Calculations on Br substituting for I (site 1 of 2) in beta-BiI (C2/m) (1 in 12) with HSEsol yield a calculated widest gap in the density of states around E_F of 0.935 eV and a calculated energy of the lowest unoccupied state relative to the highest occupied state of 0.935 eV. In the lab, BiI (C2/m) shows a band gap of 0.14 eV (ARPES on cleaved).
With r2SCAN+D3(BJ), we obtain for In3GaO6 (R3) a calculated widest gap in the density of states around E_F of 1.730 eV and a calculated energy of the lowest unoccupied state relative to the highest occupied state of 1.730 eV.
Calculations on a selenium-on-fluorine substitution (Se_F) in H₄PF (P6₃mc) (1 out of 6) with PBEsol0 yield a calculated widest gap in the density of states around E_F of 4.553 eV, a calculated energy of the lowest unoccupied state relative to the highest occupied state of 0.000 eV, a M_tot per cell of 1 μ_B and a largest single-site spin moment (m_max) of 0.552 μ_B.
Calculations on GaAlO₃ (R3c) with revPBE yield a calculated widest gap in the density of states around E_F of 3.693 eV and a calculated energy of the lowest unoccupied state relative to the highest occupied state of 3.693 eV. Measurements on GaAlO3 (alloy, R-3c) find a band gap of 6.45 eV (film, XPS energy-loss onset).